DFT results

WMoGeSi3(010) surface (space group Amm2), 9.2 Å thick film; DFT (PBEsol); work function Φ 4.42 eV
R8 Ge (space group R-3), (11-20) surface, 17.3 Å film, hydrogen-capped; DFT (PBE) (remark: doubtful: it includes the strain energy of another functional's geometry); surface energy referenced to the bulk and molecular H2 0.317 J m-2
CsRbZn2Br6 (space group P-6m2); DFT (PBEsol); mean electronic dielectric constant ε_∞ 3.609; n_∞ (orientational average) 1.900; birefringence Δn (n_e − n_o) 0.063
InAlO3 (space group R32); vdW-DF-cx (remark: doubtful); harmonic mean of the directional hole effective masses 1.826 mₑ
Mo (space group Im-3m), (111) surface, 3.6 Å film; DFT (r2SCAN) (remark: doubtful: it includes the strain energy of another functional's geometry); γ_surf 3.17 J m-2; vs measured: Mo (bcc, Im-3m): mean surface energy = 2.2 J/m²
tungsten(IV) telluride, As on the Te site in a sheet, 1 out of 24; DFT (PBE) (remark: doubtful); work function Φ 4.82 eV
TaNbW2C4 (space group P3m1), Bi on the Nb site, 1 out of 4; DFT (PBEsol); cell length a 3.112 angstrom; c-axis lattice parameter 10.63 angstrom; mean distance between the dopant and its 6 nearest neighbours 2.406 angstrom; ΔV/V (per-atom volumes) 3.060 %
ZrSSe (space group P3m1), freestanding sheet, 5-layer stack; HSE06@PBE (remark: doubtful: the k-mesh, or the interpolation on it, may be too coarse); electron affinity χ 4.79 eV
Ni3Ga4(001) surface (space group C2/m), 9.1 Å thick film; DFT (PBEsol); work function Φ 4.50 eV
AuSn, (10-10)-oriented slab, ca. 8 Å thick, outermost tin exchanged for silver; DFT (PBEsol); work function Φ 4.55 eV
Ru2PtCoAl2 (space group P4mm), (110) surface, 4.1 Å film; DFT (r2SCAN); DOS near E_F (about ±0.2 eV) 0.773 states/eV per atom; spin polarization P close to the Fermi level 1.41 %; largest local spin magnetic moment μ_spin 1.574 μB
HfCoSi(110) surface (space group F-43m), 8.2 Å thick film; PET-OMat-S (machine-learned potential); γ_surf 1.59 J m-2
PbSb2O6-type strontium metaantimonate(10-11) surface, 14.0 Å thick film; DFT (PBEsol); mean NN distance 2.041 angstrom; distance between the top and bottom atomic planes of the slab 12.69 angstrom; shortest interatomic distance 1.871 angstrom
MnP-type PtGe (space group Pnma); DFT (PBEsol); heat of formation -0.52 eV atom⁻¹; vs measured: formation enthalpy = -91 kJ/mol, or -0.47 eV per atom (by direct synthesis calorimetry)
WMoSi4 (space group Cmme); DFT (PBEsol); cell length a 4.521 angstrom; b lattice parameter 7.818 angstrom; c-axis lattice parameter 9.042 angstrom; mass per unit volume 8.150 g/cm3; mean NN distance 2.589 angstrom; shortest interatomic distance 2.580 angstrom
InGaMgO4 (space group R3m), N on the O site (next to 3 In and 1 Mg), 6.25% N substitution; DFT (PBEsol); M_tot per cell 1 μB; largest local spin magnetic moment μ_spin 0.496 μB
orthorhombic sodium metatantalate (space group Pnma); DFT (PBEsol); calculated energy gap 2.58 eV; vs measured: band gap = 4.1 eV (orthorhombic, direct)
AuIn2Sn2 (space group Fmm2); DFT (PBEsol); frequency of the lowest Γ-point optical mode (negative values denote imaginary frequencies) 30.21 cm^-1
GaAlS3 (space group Cm); HSE06@PBE; calculated E_g (direct) 2.366 eV
Cd3ZnTe2Se2 (space group Amm2); DFT (r2SCAN); mass per unit volume 5.587 g/cm3; mean NN distance 2.630 angstrom; cell length a 4.395 angstrom; b lattice parameter 8.864 angstrom; c-axis lattice parameter 12.45 angstrom; average distance between Te and its 4 nearest neighbours 2.765 angstrom
Si3GeC4 (space group P-43m), Sb substituting for Ge, 1 in 4; r²SCAN+rVV10 (remark: doubtful: it includes the strain energy of another functional's geometry); substitutional energy 3.33 eV
ZrSnTe4, sheet; DFT (PBEsol); DOS near E_F (about ±0.4 eV) 0.413 states/eV per atom
CoCuAl (space group F-43m), Mn on the Cu site, 1 out of 8; DFT (PBEsol); cell length a 5.463 angstrom; mean distance between the dopant and its 8 nearest neighbours 2.331 angstrom; ΔV/V (per-atom volumes) 0.223 %
vanadium monoarsenide (space group P6_3/mmc); WC; calculated energy gap 0.00 eV; vs measured: VAs (Pnma): band gap = 0 eV (metallic, no gap)